Calculated properties

brown phase BaNd$_{2}$CuO$_{5}$, geometry from r2SCAN with Grimme's D3 correction | HSE06 (remark: on the structure from r²SCAN+D3) | high-frequency dielectric constant 4.45
cubic perovskite BaSnO$_{3}$ | r2SCAN | high-frequency dielectric constant 4.35; vs experiment: electronic permittivity = 3.3 (single crystal, 298 K, flux-grown)
euclase (BeAlSiO$_{4}$(OH)) | PBE0 | high-frequency dielectric constant 2.69
Sr$_{2}$AlNbO$_{6}$ [No. 225] | BLYP | high-frequency dielectric constant 4.49
PrScO3 [Pnma], on the r2SCAN structure | r²SCAN with independent particles and HSE06's gap | high-frequency dielectric constant 4.17
NaCl-type SrSe | r2SCAN | high-frequency dielectric constant 4.69; vs experiment: electronic permittivity = 4.9 (rock-salt)
rock-salt LiCl [Fm-3m] | r²SCAN0 | high-frequency dielectric constant 2.76; vs experiment: electronic permittivity = 2.79 (low temperature)
B1 RbBr | PBE0 | high-frequency dielectric constant 2.36; vs experiment: electronic permittivity = 2.34 (square of refractive index)
strontiofluorite (SrF$_{2}$) | revPBE+D3 | high-frequency dielectric constant 2.20; vs experiment: electronic permittivity = 2.07 (on a single crystal)
(NH$_{4}$)$_{6}$Sb$_{4}$(SO$_{4}$)$_{3}$F$_{12}$ [No. 143], geometry optimized at the HSE06-D3 level | HSE06 | high-frequency dielectric constant 2.44
perovskite KZnF3 [Pm-3m] | HSEsol | high-frequency dielectric constant 2.22; vs experiment: electronic permittivity = 2.17 (single crystal, infrared reflectivity at room temperature)
InI [No. 63] | r²SCAN+rVV10 | high-frequency dielectric constant 9.18; vs experiment: electronic permittivity = 7.7
7M weberite Ca$_{2}$Ta$_{2}$O$_{7}$ | BLYP | high-frequency dielectric constant 4.58
BaEr$_{2}$ZnO$_{5}$ [No. 62] | r²SCAN+D3 | high-frequency dielectric constant 4.20
inverse perovskite LiBaF$_{3}$, structure from r2SCAN relaxation | HSE06 (remark: on the structure from r²SCAN) | high-frequency dielectric constant 2.44
cubic double perovskite Ba$_{2}$MgWO$_{6}$ | revPBE | high-frequency dielectric constant 4.46